At the DFT-PBE level, ordered Sn0.5Ge0.25Si0.25O2 (C2, monoclinic) shows a calculated energy band gap of 2.7 eV. According to DFT-PBEsol, Sn3GeTe2Se2 (Cm) (remark: doubtful) has an energy relative to the composition-weighted average of Sn3GeTe4 and Sn3GeSe4 in their R3m forms of 13.58 meV/atom. According to DFT (LDA), Zn6Al3GaO12 (Pm) has a reciprocal of the direction-averaged inverse hole effective mass of 1.196 m0 and an energy relative to the composition-weighted average of Zn3Ga2O6 and Zn3Al2O6 in their R3m forms of 14.66 meV/atom. At the DFT-PBEsol level, the (010) surface of VWNb2O8 (Cmm2, orthorhombic) (slab thickness = 3.4 Å) (remark: not the ground state) shows a magnetization M of 0.2 Bohr magnetons per atom. At the DFT-PBE level, the (010) surface of Ba2BiTaO6 (C2/m) (12.2 Å film) shows an E_vac − E_CBM of 2.6 eV. According to DFT-HSE06, the (010) surface of aluminium monoxycarbide (Ima2, orthorhombic) (slab thickness = 7.8 Å) has a calculated lowest direct band-gap energy E_dir of 1.498 eV. According to DFT-HSE06, the (11-20) surface of Mg4SiGe (R-3m) (9.0 Å film) has a calculated lowest direct band-gap energy E_dir of 0.943 eV. According to HSE06@PBE, a 2D sheet of BiSbSe2Te (R3m, rhombohedral) (2 monolayers) has a calculated lowest direct band-gap energy E_dir of 0.964 eV. Experiment gives bulk BiSbSe2Te (tetradymite solid solution, R-3m) a band gap of 0.3 eV (77 K, scanning tunneling spectroscopy). At the DFT-PBEsol level, the (001) surface of TaW2 (Fmmm) (20.4 Å film) (remark: doubtful: it includes the strain energy of another functional's geometry) shows a surface energy γ of 3.5 J/m². At the DFT-PBE level, a (110) thin film of AlPt (ca. 13 Å thick, outermost aluminum exchanged for manganese) shows a magnetization M of 0.7 Bohr magnetons per atom. According to HSE06@PBE, a 2D sheet of anhydrous lithium hydroxide (P4/nmm, tetragonal) (1-layer-thick film) has a calculated energy band gap of 5.6 eV. At the DFT-PBEsol level, ordered TiSi0.75Ge0.25 (P2/m, monoclinic) shows a DOS within ~0.4 eV of E_F of 0.584 states/eV per atom. At the DFT-PBEsol level, V_Ge (q = 0) in ordered TiSi0.5Ge0.5 (C2/m, monoclinic) (28-atom supercell) shows a DOS within ~0.4 eV of E_F of 0.716 states/eV per atom. At the DFT-PBEsol level, a (001) thin film of titanium disilicide (ca. 11 Å thick, outermost titanium exchanged for tantalum) shows a DOS within ~0.2 eV of E_F of 0.718 states/eV per atom. According to PET-OMAD-S (machine-learned potential), YLa (R3m, rhombohedral) has a mean atomic volume of 33 Å³ per atom. At the DFT-PBEsol level, Sc substituting for La (site 2 of 2) in La3Al11 (C2/m) (1 in 6) shows a cell parameter a of 13.66 Å, a cell length b of 10.01 Å, a unit cell dimension c of 4.351 Å, an average distance from the impurity site to the 16 nearest atoms of 3.280 Å and a volumetric strain based on volume per atom of -2.102 %. According to DFT-PBE, ordered RuP0.5As0.5 (Pmc21, orthorhombic) has a cell parameter a of 3.208 Å, a cell length b of 6.472 Å, a unit cell dimension c of 5.675 Å, a mass density of 8.684 g cm⁻³, an average nearest-neighbour interatomic distance of 2.325 Å and a closest atom–atom distance of 2.258 Å. According to DFT-r2SCAN, the (001) surface of rock-salt ScC (Fm-3m) (18.5 Å film) has a DOS within ~0.2 eV of E_F of 0.731 states/eV per atom. According to DFT-r2SCAN, ordered Hf0.75Zr0.25N (Pm-3m, cubic) has an incompressibility of 285 GPa. According to DFT-r2SCAN, W2NbTaS7O (Cm, monoclinic) has a formation energy of -1.0 eV per atom. According to PBE+D3(BJ), Cl substituting for O in delafossite AgInO2 (R-3m) (1 in 14) (remark: doubtful: it includes the strain energy of another functional's geometry) has a substitution energy of 1.5 eV. According to DFT (LDA), the (110) surface of zinc blende aluminum monophosphide (slab thickness = 5.8 Å) has an E_vac − E_CBM of 5.3 eV. According to DFT-PBEsol, a neutral Nb-on-Si antisite (site 1 of 2) in TaNbSi2C4 (P3m1) (32-atom cell) has an average outward relaxation of the first-neighbor shell around the defect of 0.126 Å and a displacement d_max of the most displaced host atom of 0.151 Å. At the DFT-PBEsol level, the (100) surface of HfTiO4 (I-4m2) (3.9 Å film) shows a calculated lowest direct band-gap energy E_dir of 4.075 eV.